Calculated properties

HfY2O5 [Cmcm]
functional: r2SCAN
atomic volume: 15.4 Å³ per atom

In6N4PAs [P3m1], P_In^0 center (site 2 of 6), supercell of 36 atoms
functional: PBEsol
remark: doubtful
net spin magnetisation per cell: 0.215 Bohr magnetons
highest spin moment of any atom: 0.021 Bohr magnetons

Mo2As2P [Cm]
functional: r2SCAN
electronic density of states near the Fermi level (within about 0.4 eV): 0.391 states/eV per atom
alloy formation enthalpy from the C2/m parent compounds Mo2P3 and Mo2As3: 7.233 meV per atom

YNiO3 [Pnma], (001) surface, 5.1 Å film
functional: PBEsol
magnetic moment per atom: 0.20 Bohr magnetons per atom

B2 RuV, Cr_V center, dopant: Cr, 6.25%
functional: PBEsol
electronic density of states near the Fermi level (within about 0.4 eV): 1.375 states/eV per atom
spin polarisation of the electronic states near the Fermi level: 6.70 %
net spin magnetisation per cell: 4.656 Bohr magnetons
highest spin moment of any atom: 2.479 Bohr magnetons

KRbC2 [Pnma]
functional: PET-MAD-S 1.6 (machine-learned potential)
ΔEf: 0.10 eV atom⁻¹

Au2Pd3Ca [P6/mmm], Cd_Ca center, site fraction 1/6
functional: r²SCAN+SOC
remark: doubtful: it includes the strain energy of another functional's geometry
energy of substitution: 2.62 eV

Cd5Mg3Si4 [P-43m]
functional: r2SCAN
atomic volume: 21.4 Å³ per atom

AlCu5Co [R3m], (11-20) surface, 6.4 Å thick layer
functional: r²SCAN+rVV10
work function φ: 4.43 eV

AgAuHf [P4/nmm], (100) surface, 8.6 Å thick layer
functional: HISS+SOC
electronic density of states near the Fermi level (within about 0.2 eV): 0.462 states/eV per atom

Sn4Au3Sr2Ge [C222], Cu_Au center (5-fold site), site fraction 1/9
functional: r2SCAN
electronic density of states near the Fermi level (within about 0.4 eV): 0.329 states/eV per atom

PtCaGe [P-62m], (10-10) surface, 6.1 Å thick layer
functional: rev-vdW-DF2
electronic density of states near the Fermi level (within about 0.2 eV): 0.461 states/eV per atom

ZnCu2Au [Pmm2]
functional: HSE06
remark: doubtful: it includes the strain energy of another functional's geometry
ΔEf: -0.11 eV atom⁻¹

NiMoP [P-62m]
functional: r2SCAN
D_calc: 8.473 g/cm³
mean nearest-neighbour (NN) spacing: 2.296 angstrom
lattice parameter a: 5.808 angstrom
c: 3.735 angstrom
mean nearest-neighbour (NN) distance of molybdenum for a coordination number of 15: 2.760 angstrom
experimental value: density 8.26 g/cm³ (ordered Fe2P (C22) type, measured density), a = 5.861, c = 3.704 Å (diffraction)

NiCo2Ir, thin film exposing the (11-20) face, approx. thickness 8 Å, Pt instead of the outermost Co
functional: TM
electronic density of states near the Fermi level (within about 0.2 eV): 1.240 states/eV per atom
spin polarisation of the electronic states near the Fermi level: -38.71 %
highest spin moment of any atom: 1.864 Bohr magnetons

BiPtBa [P-6m2], La_Ba center, site fraction 1/8
functional: r²SCAN+SOC
electronic density of states near the Fermi level (within about 0.4 eV): 0.563 states/eV per atom

RhIr2 [P-3m1]
functional: vdW-DF
atomic volume: 14.9 Å³ per atom

BiLa6Sb3Te2 [P-1], Ba_La center (next to 1 Bi, 3 Sb and 2 Te), site fraction 1/18
functional: HSE06
electronic density of states near the Fermi level (within about 0.4 eV): 0.289 states/eV per atom

La3N2S [P-3m1], (11-20) surface, 9.5 Å thick layer
functional: r²SCAN+SOC
E_surf: 1.18 J m⁻²

Ga3In5P6Sb2 [Fmm2], V_In^0 center (next to 4 P), supercell size: 32 atoms, reference: pure elements
functional: HSE06
remark: doubtful: it includes the strain energy of another functional's geometry
defect formation enthalpy ΔHf: 4.95 eV

TiPt6Ga [P4/mmm], neutral Pt vacancy (next to 8 Pt and 4 Ti), 32-atom cell, from the pure elements
functional: PET-MAD-S 1.6 (machine-learned potential)
defect formation enthalpy ΔHf: 1.88 eV

Cd3Se2Te [I-4m2], neutral O interstitial, 30-atom cell
functional: HSE06
theoretical largest eigenvalue gap in the neighborhood of the Fermi level: 1.230 eV
theoretical gap between the highest occupied and lowest unoccupied levels: 1.230 eV

Ba3In2Bi4 [C2/m]
functional: AM05
electronic density of states near the Fermi level (within about 0.4 eV): 0.272 states/eV per atom

ScSnO2 [R-3m], (11-20) surface, 6.4 Å film
functional: HSE06
theoretical minimum direct energy gap: 0.433 eV

kermesite (Sb2OS2), two-dimensional structure, layer count 1
functional: r²SCAN+D3(BJ)
ΔEf: -0.65 eV atom⁻¹

Ni4Pt3 [Immm]
functional: MACE-MPA-0 (machine-learned potential)
atomic volume: 13.1 Å³ per atom

AuK2Sb [Cmcm], K_i^0 center, supercell of 32 atoms
functional: r²SCAN+D3(BJ)-ATM
remark: doubtful: the moment doesn't fit the electron count, so bands are partly filled on this k-mesh
net spin magnetisation per cell: 0.501 Bohr magnetons
highest spin moment of any atom: 0.060 Bohr magnetons

FePdNi3 [P-1]
functional: LDA
electronic density of states near the Fermi level (within about 0.4 eV): 1.051 states/eV per atom
spin polarisation of the electronic states near the Fermi level: -53.71 %
highest spin moment of any atom: 2.785 Bohr magnetons

Sn4InCu2Au [P-3m1], Pt_Cu center, site fraction 1/8
functional: vdW-DF-cx
remark: doubtful: it includes the strain energy of another functional's geometry
energy of substitution: -1.10 eV

Ti3ZrHfN5 [R3m], H_i^0 center, supercell of 40 atoms
functional: TM
electronic density of states near the Fermi level (within about 0.4 eV): 0.372 states/eV per atom

Cu4Ni3Co [P4mm], Cd_Cu center (site 2 of 3), site fraction 1/16
functional: PBEsol
energy of substitution: 0.46 eV

LaLuO3 [C2/m]
functional: RS-DDH
theoretical band-gap energy: 6.01 eV
experimental value: LaLuO3 (perovskite, Pnma): optical gap 5.6 eV